DFT results

- tetragonal gadolinium orthovanadate (I4_1/amd), (110) surface, 7.7 Å film: LAK net magnetic moment μ 1.2 μ_B/atom
- orthorhombic Ta3CN2 (Amm2), (010) surface, 9.2 Å film: PET-MAD-S 1.6 (machine-learned potential) E_surf 3.1 J m⁻²
- monoclinic TiMo (P2_1/m): PET-MAD-S 1.6 (machine-learned potential) mean atomic volume 16 Å³/atom
- fcc thorium: r2SCAN meta-GGA mean atomic volume 32 Å³/atom; vs observed: volume = 32.86 Å³/atom (diffraction)
- monoclinic SnGeSb2Te5 (Cm), (010) surface, 9.3 Å film: DFT (PBE) mean NN distance 2.887 angstrom, slab thickness d between the centres of the outermost atoms 6.972 angstrom, minimum interatomic distance 2.713 angstrom
- orthorhombic osmium diselenide (Pnnm): HSE06@PBE calculated band-gap energy 0.9 eV
- IrNiSi2 (Pmm2), (110) surface, 8.9 Å film: DFT-LDA E_vac − EF 5.1 eV
- rhombohedral Ta2Nb2C3 (R3m): r2SCAN meta-GGA average DOS within approximately ±0.2 eV of the Fermi level 0.271 states/eV per atom
- monoclinic Mg4SeTe3 (Cm), (010) surface, 9.0 Å film: DFT-LDA conduction band minimum below the vacuum level 3.5 eV
- monoclinic Ta4Ti2NbVB8 (C2/m): WC average DOS within approximately ±0.4 eV of the Fermi level 0.253 states/eV per atom
- rock-salt ZnO (Fm-3m), (110) surface, 7.7 Å film: PW91 (remark: doubtful: it includes the strain energy of another functional's geometry) E_surf 1.4 J m⁻²
- Bi2InSbTe3Se3 (Cm), sheet, 1 layer: HSE06@PBE calculated smallest direct gap 1.550 eV